DFT results

When antifluorite Mg2Ge (space group Fm-3m) is calculated with PBEsol, the isotropic shear modulus is 44.7 GPa, the isotropic Young's modulus is 105 GPa, the isotropic Poisson's ratio is 0.170, the elastic constant C11 is 113 GPa, the elastic constant C12 is 22.5 GPa and the elastic constant C13 is 22.5 GPa. In the lab, Mg2Ge (Fm-3m) shows a shear modulus of 46.9 GPa (single crystal, isotropic average of measured single-crystal elastic constants), a C11 of 118 GPa (single crystal, 298 K, adiabatic) and a C12 of 23 GPa (sound velocities).